Simulation summary

Q: What does r²SCAN+SOC give for a neutral mercury vacancy in orthorhombic CdHgSTe (I212121, #24) (32-atom supercell, elemental reference states) (remark: doubtful: it includes the strain energy of another functional's geometry)?
A: The defect formation enthalpy ΔHf is 1.9 eV.

Task: estimate the DFT (PBEsol) result for a neutral Li interstitial in Fr2GeAs2 (C2/c) (30-atom cell, from the pure elements).
Answer: defect formation enthalpy ΔHf 0.2 eV

Q: What does r²SCAN+SOC give for the (001) surface of Au2Pd3Sn2 (C2/m) (13.0 Å film)?
A: The E_vac − EF is 4.6 eV.

Task: estimate the DFT (PBEsol) result for a (10-10)-oriented hexagonal La3Au2Ag3 surface (P-62m, #189) (19.3-Å-thick slab) (remark: doubtful).
Answer: D(E) averaged from about 0.2 eV below to about 0.2 eV above EF 0.751 states/eV per atom

Task: estimate the HISS result for a 2D sheet of monoclinic Sn3Se3S (P21/m, #11) (1-layer).
Answer: computed direct band gap 1.333 eV

Q: What does PET-MAD-S 1.6 (machine-learned potential) give for monoclinic Sr3Cu2In4 (C2/m, #12)?
A: The Hill-averaged shear modulus GH is 24.06 GPa, the modulus of elasticity (Hill average) is 59.85 GPa, the νH is 0.244, the aggregate compressional wave velocity VP is 3.507 km s⁻¹, the vt (polycrystal) is 2.041 km s⁻¹ and the elastic Debye temperature θD is 224.3 K.

Task: estimate the DFT (r2SCAN) result for the (110) surface of TiVC (I41md) (8.5 Å film).
Answer: specific surface energy 2.2 J/m²

Task: estimate the DFT (r2SCAN) result for trigonal Mg2CdHgSe4 (P3m1, #156).
Answer: formation enthalpy -1.0 eV per atom

Q: What does DFT (r2SCAN) give for monoclinic AuAsO4 (C2/c, #15) (remark: doubtful: two programs disagree under PBEsol)?
A: The formation enthalpy is -0.8 eV per atom.

Q: What does vdW-DF3-opt1 give for monoclinic CsSnFBr2 (P21/m, #11) (remark: doubtful: it includes the strain energy of another functional's geometry)?
A: The formation enthalpy is -1.9 eV per atom.

Q: What does DFT (r2SCAN) give for rhombohedral Ba4SiGe7 (R3, #146)?
A: The electron effective mass is 0.42 m₀.

Q: What does DD-RSH-CAM give for monoclinic LiCu2TaSe2S2 (P2, #3)?
A: The computed band-gap energy is 3.3 eV.

Q: What does MS-PBEl give for cubic Mn3Fe8Si5 (Pm-3m, #221) (remark: doubtful: it includes the strain energy of another functional's geometry)?
A: The formation enthalpy is -0.4 eV per atom.

Q: What does hybrid DFT (HSE06) give for La3CuAl3Si2 (P31m)?
A: The D(E) averaged from about 0.4 eV below to about 0.4 eV above EF is 0.369 states/eV per atom.

Task: estimate the hybrid DFT (HSE06) result for monoclinic Na2ScSbS4 (P2/m, #10).
Answer: formation enthalpy -1.3 eV per atom

Q: What does DFT (r2SCAN) give for a (101)-oriented tetragonal V5Cr4Ni surface (P4/mmm, #123) (5.7-Å-thick slab)?
A: The specific surface energy is 3.3 J/m².

Q: What does PET-MAD-S 1.6 (machine-learned potential) give for tetragonal AgZn2GaS4 (I-42m, #121) (remark: without LO-TO splitting)?
A: The top zone-centre optical mode is 351 cm^-1.

Q: What does r²SCAN+D4 give for a (100)-oriented orthorhombic K2TlPO4 surface (Imm2, #44) (8.5-Å-thick slab)?
A: The specific surface energy is 0.6 J/m².

Q: What does DFT (r2SCAN) give for a (001)-oriented orthorhombic Ti2Ni3 surface (Cmcm, #63) (6.4-Å-thick slab)?
A: The D(E) averaged from about 0.2 eV below to about 0.2 eV above EF is 0.794 states/eV per atom.

Q: What does MACE-MPA-0 (machine-learned potential) give for bromine substituting for tellurium in A15 Nb3Te (sublattice concentration 1/16)?
A: The substitutional energy is 2.6 eV.

Q: What does hybrid DFT (HSE06) give for oxygen substituting for fluorine in cubic MgTl2MnF6 (Fm-3m, #225) (sublattice concentration 1/18)?
A: The substitutional energy is 3.0 eV.

Q: What does DFT (r2SCAN) give for B1 PbTe?
A: The lattice parameter a is 6.536 Å.
As measured, it has a = 6.45 Å (single crystal, single-crystal X-ray diffraction).

Task: estimate the hybrid DFT (HSE06) result for bismuth substituting for yttrium (site 2 of 2) in monoclinic Y2ZnO4 (C2/m, #12) (sublattice concentration 1/8).
Answer: substitutional energy 7.1 eV

Task: estimate the HSE12 result for a (001)-oriented monoclinic AuHgS surface (C2/m, #12) (19.4-Å-thick slab).
Answer: E_vac − EF 4.7 eV